Calculated properties

We ran DFT (r2SCAN) on the (100) surface of NbAsP (space group C2/m) (15.8 Å film) and found that its work function φ is 3.74 eV.

We ran DFT (LDA) on cubic InMo (space group No. 221) and found that its average volume per atom is 17.2 Å^3/atom.

When the (010) face of orthorhombic Ta2WCN2 (space group No. 38) (13.8 Å thick layer) is calculated with DFT-PBE, the mean nearest-neighbour distance is 2.047 Å, the slab thickness between the outermost nuclei is 12.69 Å and the minimum atomic pair distance r_min is 1.972 Å.

When the (010) face of orthorhombic TaNb (space group No. 67) (9.4 Å thick layer) is calculated with optB88-vdW, the work function φ is 4.86 eV.

We ran optB88-vdW on a neutral Bi-on-Br antisite in Sb2BiBrI2 (space group P21) (36-atom cell, from the pure elements) (remark: doubtful: it includes the strain energy of another functional's geometry) and found that its formation enthalpy is 0.86 eV.

We ran revPBE on the (11-20) surface of SrPtAs (space group P63/mmc) (6.5 Å film) and found that its calculated bandgap is 0.00 eV. In the lab, bulk SrPtAs (P63/mmc) shows a band gap of 0 eV (a metal, no gap).

When the (10-11) face of trigonal MgAl2 (space group No. 164) (10.1 Å thick layer) is calculated with DFT-PBEsol, the E_surf is 0.81 J/m^2.

We ran DFT-PBE on a neutral vacancy on the Sn sublattice (V_Sn) (site 2 of 2) in orthorhombic Sn3GeO8 (space group No. 71) (24-atom host supercell, chemical potentials taken from the elemental phases) and found that its formation enthalpy is 11.29 eV.